trigonal Ca-Mg-Bi compound CaMg₂Bi₂ (P3̄m1, No. 164), 4 GPa by DFT (LDA) → average electron effective mass 0.29 m₀
trigonal strontium magnesium nitride SrMg₂N₂ (P3̄m1, No. 164), +1.6% strain along the [112̄0] axis, no transverse cell relaxation by DFT (LDA) → theoretical minimum direct energy gap 1.758 eV
W2Mo (P-3m1) by DFT (r2SCAN) → electron-phonon resistivity at 300 K 5.2 uOhm cm
trigonal scandium silver selenide ScAgSe₂ (P3̄m1, No. 164), (0001) plane strained biaxially by +0.75% by PET-OMAD-S (machine-learned potential) → lattice thermal conductivity (κ_xx + κ_yy + κ_zz)/3 at 300 K 0.974 W/m·K, in-plane (⊥ c) lattice thermal conductivity at 300 K 1.118 W/m·K, lattice thermal conductivity parallel to c (300 K) 0.686 W/m·K, mean κ_lat of the monoisotopic crystal at T = 300 K 0.976 W/m·K
hexagonal titanium molybdenum nitride TiMoN₂ (P6̄m2, No. 187) by DFT (PBEsol) → bulk elastic modulus 330 GPa
B2 TiOs (Pm-3m) by revTPSS → average DOS within approximately ±0.2 eV of the Fermi level 0.186 states/eV per atom, ⟨v_F⟩ 7.714 10⁵ m/s
B1 lithium hydride, 20 GPa by DFT (LDA) → bulk elastic modulus 101 GPa; vs measured: LiH (Fm-3m) at ambient pressure: bulk modulus = 32.35 GPa (from measured elastic constants)
rutile iridium oxide by PET-OMAD-S (machine-learned potential) → bulk elastic modulus 287 GPa
trigonal molybdenum niobium silicide MoNbSi (P3m1, No. 156) by DFT (PBEsol) → orientationally averaged ρλ figure of merit 8.237 10⁻¹⁶ Ω m², ab-plane ρ × λ 8.288 10⁻¹⁶ Ω m², ρλ product along [001] 8.136 10⁻¹⁶ Ω m², Poisson's ratio ν_H in the Hill approximation 0.385, v_L (polycrystal) 5.698 km s⁻¹, transverse elastic wave velocity in the polycrystal 2.467 km s⁻¹
cubic gallium arsenide by RPBE → average electron effective mass 0.03 m₀; vs measured: electron mass = 0.07 m_e (300 K)
AlB2-type scandium diboride, sheared by +2.25% between the [112̄0] and [11̄00] axes by DFT (LDA) → theoretical band-gap energy 0.00 eV; vs measured: unstrained ScB2 (P6/mmm): band gap = 0 eV (a metal, no gap)
trigonal Au-Pd-In compound Au₂PdIn (P3m1, No. 156) by DFT (r2SCAN) → mean atomic volume 18.1 Å3/atom
NaCl-type cesium hydride by DFT (PBEsol) → max. Γ phonon freq. (computed cell) 489.5 1/cm, Poisson's ratio ν_H in the Hill approximation 0.204, v_L (polycrystal) 2.363 km s⁻¹, transverse elastic wave velocity in the polycrystal 1.440 km s⁻¹, Debye characteristic temperature from elastic data 151.3 K
Zr3Hf (Pm-3m) by PET-OMAD-S (machine-learned potential) → Voigt–Reuss–Hill shear modulus 11.89 GPa, aggregate Young's modulus Y (VRH) 34.14 GPa, second-order elastic constant C11 89.12 GPa, second-order elastic constant C12 88.66 GPa, second-order elastic constant C44 38.53 GPa, Poisson's ratio ν_H in the Hill approximation 0.436
rhombohedral KNO₃ (potassium nitrate) (R3m, No. 160), 4 GPa by DFT (PBEsol) → mean atomic volume 12.6 Å3/atom; vs measured: KNO3 (R3m) at ambient pressure: volume = 15.53 Å³/atom (298 K, diffraction)
hexagonal K₃Sb (potassium antimonide) (P6₃/mmc, No. 194) by GLLB-SC → theoretical minimum direct energy gap 2.402 eV; vs measured: band gap = 1.1 eV (α)